Simulation summary

Task: estimate the LAK result for LiNiO2 (C2/m) (at 10 GPa).
Answer: magnetic moment 0.25 μB/atom

Task: estimate the optB88-vdW result for BaMnF4 (Cmc21) (on the lattice of BaCuF4).
Answer: magnetic moment 0.83 μB/atom

Task: estimate the vdW-DF result for FePtNi2 (P4mm).
Answer: magnetic moment 1.08 μB/atom

Q: What does PBE give for monoclinic CrTiCN (Cm, no. 8) (+3.6% shear deformation between [001] and [010])?
A: The magnetic moment is 0.00 μB/atom.

Task: estimate the WC result for monoclinic FeCo2Pd (C2/m, no. 12).
Answer: magnetic moment 1.64 μB/atom

Task: estimate the PBEsol result for monoclinic TiV3O8 (P2/m, no. 10) (biaxially strained by -2.25% in the (001) plane).
Answer: magnetic moment 0.24 μB/atom

Q: What does r²SCAN give for orthorhombic HfTaTiO6 (Imm2, no. 44)?
A: The magnetic moment is 0.11 μB/atom.

Task: estimate the PBEsol result for cubic Fe4N (Pm-3m, no. 221) (in the V4N lattice).
Answer: magnetic moment 2.06 μB/atom
When unstrained Fe4N (Pm-3m) is measured, the saturation moment per atom is 1.8 μB (approximate, magnetometer).

Q: What does optB88-vdW give for hexagonal Co3Ge2 (P-6m2, no. 187) (+1.5% [0001] uniaxial strain, lateral dimensions fixed)?
A: The magnetic moment is 0.37 μB/atom.

Q: What does r²SCAN give for hcp Co (P63/mmc) (-4.5% biaxial strain in the (0001) plane)?
A: The magnetic moment is 1.78 μB/atom.
Measurements on unstrained Co (P63/mmc) find a saturation moment per atom of 1.72 μB (single crystal, Magnetization curves down to 2.4 K).

Task: estimate the PBE+U result for Pb3Mn2Si4O14 (P321).
Answer: magnetic moment 0.35 μB/atom

Q: What does r²SCAN give for Mn6SSe4Te (P3m1) (on the lattice of Zn6SSe4Te)?
A: The magnetic moment is 2.48 μB/atom.

Task: estimate the WC result for tetragonal La2FeAlO6 (P4/mmm, no. 123).
Answer: magnetic moment 0.40 μB/atom

Q: What does PBE give for Mg17La2Co4 (I-42m)?
A: The magnetic moment is 0.00 μB/atom.

Q: What does PW91 give for monoclinic MnSnTa2O8 (C2/m, no. 12)?
A: The magnetic moment is 0.42 μB/atom.

Q: What does SCAN give for C14 Laves phase TiFe2 (P63/mmc, no. 194) (remark: doubtful)?
A: The magnetic moment is 1.12 μB/atom.

Q: What does PBE+U give for βII-Li3VO4?
A: The magnetic moment is 0.00 μB/atom.

Q: What does HSE06 give for orthorhombic Cd2MnO4 (Fmmm, no. 69) (under 7.5 GPa)?
A: The magnetic moment is 0.00 μB/atom.

Q: What does PBE give for Ni (Fm-3m)?
A: The magnetic moment is 0.64 μB/atom.
In the lab, it shows a saturation moment per atom of 0.605 μB (absolute saturation).

Task: estimate the PBEsol result for CrMnP2 (P-3m1).
Answer: magnetic moment 0.33 μB/atom

Task: estimate the PBE result for tetragonal Fe2PtPd (P4/mmm, no. 123) (AFM, alternating (001) planes).
Answer: magnetic moment 0.00 μB/atom

Task: estimate the PBEsol result for tetragonal SrCaMn2Bi4 (P4mm, no. 99) (-1.2% strain applied along the [100] axis) (remark: not the ground state).
Answer: magnetic moment 0.97 μB/atom

Q: What does PBE give for antiperovskite Mn3ZnC (Pm-3m, no. 221)?
A: The magnetic moment is 1.40 μB/atom.
Experiment gives it a saturation moment per atom of 0.942 μB (cubic perovskite, ferromagnetic cubic phase, extrapolated from 231 K).

Task: estimate the r2SCAN+rVV10 result for hexagonal VMoS2Se2 (P-6m2, no. 187).
Answer: magnetic moment 0.17 μB/atom

Q: What does PBEsol give for orthorhombic MnFePd3Ni3 (Pmm2, no. 25) (+2.4% [001] uniaxial strain, lateral dimensions fixed)?
A: The magnetic moment is 1.20 μB/atom.

Task: estimate the PBE result for tetragonal NdRh2As2 (P4/nmm, no. 129).
Answer: magnetic moment 0.70 μB/atom

Q: What does PBE give for CoSiSb (Pbca)?
A: The magnetic moment is 0.00 μB/atom.

Task: estimate the r2SCAN+rVV10 result for hexagonal NiFe (P-6m2, no. 187).
Answer: magnetic moment 1.69 μB/atom
Measurements on Fe0.5Ni0.5 (alloy, Fm-3m) find a saturation moment per atom of 1.69 μB (experimental value quoted from Swartzendruber et al.).

Q: What does PBE give for Ba2FeNbO6 (P4/mmm) (spins alternating (001) planes)?
A: The magnetic moment is 0.00 μB/atom.

Q: What does LDA+U give for rhombohedral GeMnO3 (R-3, no. 148)?
A: The magnetic moment is 0.60 μB/atom.

Task: estimate the LDA result for MnSiCl6 (R3).
Answer: magnetic moment 0.62 μB/atom

Q: What does PBE give for monoclinic NaCrTeS4 (P2/m, no. 10) (-1.5% strain applied along the [010] axis)?
A: The magnetic moment is 0.43 μB/atom.